Ba35GeO36 [P3m1] by r²SCAN => bulk modulus B 68 GPa
Tl2ThBr6 [#15] by r2SCAN+rVV10 => cell volume per atom 31.8 Å³/atom
LuScSb2 [#166] by r2SCAN+rVV10 => formation enthalpy -1.17 eV atom⁻¹
Ba4Zn4Ge19 [#217], (211) facet by r²SCAN (remark: may be polar) => E_surf 0.87 J/m^2
CsZr3Te2 [#129] by rev-vdW-DF2 => calculated density 5.66 g/cm3, ΔE vs. competing phases 41 meV/atom, density of states at the Fermi level 0.64 per eV per atom
spinel ZnCo2S4 by HSEsol => cell volume per atom 15.3 Å³/atom
CeGeAsO6 [P312], (11-20) surface by r²SCAN => E_surf 1.08 J/m^2
Ir16Be8Al8H [#42], treated as non-magnetic by r²SCAN => cell volume per atom 11.8 Å³/atom
CaSnAs2 [#43], treated as non-magnetic by r²SCAN => cell volume per atom 27.4 Å³/atom
kyanite-type Al2GeO5 by HSE => calculated smallest valence-to-conduction band separation at the same k-point 6.16 eV, calculated band gap including spin-orbit coupling 6.08 eV, calculated density 4.43 g/cm3, ΔE vs. competing phases -17 meV/atom
MgPt [P4/mmm] by r2SCAN-L => formation enthalpy -0.89 eV atom⁻¹; vs measured: MgPt (P213): formation enthalpy -157 kJ/mol (give or take 0.022, at 298 K, by solution calorimetry)
W3MoS8 [#187] by r2SCAN+rVV10 => calculated density 6.91 g/cm3, ΔE vs. competing phases 0 meV/atom, atomization energy per atom 5.59 eV atom⁻¹
LiTa4Os5 [C2/m] by r²SCAN => cell volume per atom 15.3 Å³/atom
Ca18Mg5PtO24 [#2] by PBE0 => formation enthalpy -2.78 eV atom⁻¹
KNbO3 [#99], (100) facet by r²SCAN => E_surf 0.87 J/m^2
Pd5Se2 [#15] by RPBE (remark: +4.18 eV on another face) => adsorption energy of OOH calculated with the RPBE functional 4.51 eV